Simulation summary

[PET-MAD-S 1.6 (machine-learned potential)] tetragonal Ti2CuAl2 (No. 107): mean atomic volume = 15.0 Å3/atom
[HISS] tetragonal Pd4Ni4Si3Ge (No. 107): mean atomic volume = 12.5 Å3/atom
[DFT-PBEsol] cubic Pb2AlNbO6 (No. 225), uniaxially strained by +2.4% along [110]: mean atomic volume = 12.1 Å3/atom
[r²SCAN+D3(BJ)] CO2-III (Cmce), at 4 GPa: mean atomic volume = 11.4 Å3/atom; vs experiment: CO2 (Pa-3) at ambient pressure: volume = 14.82 Å³/atom (150 K, diffraction)
[hybrid DFT (HSE06)] orthorhombic UWB4 (No. 65) (remark: doubtful): mean atomic volume = 10.6 Å3/atom
[PET-OMat-S (machine-learned potential)] tetragonal Mn5MoSi2 (No. 115): mean atomic volume = 11.7 Å3/atom
[SevenNet-0 (machine-learned potential)] tetragonal MoCu8 (No. 139): mean atomic volume = 12.5 Å3/atom
[PET-OMat-S (machine-learned potential)] cubic UAl2 (No. 227): mean atomic volume = 19.2 Å3/atom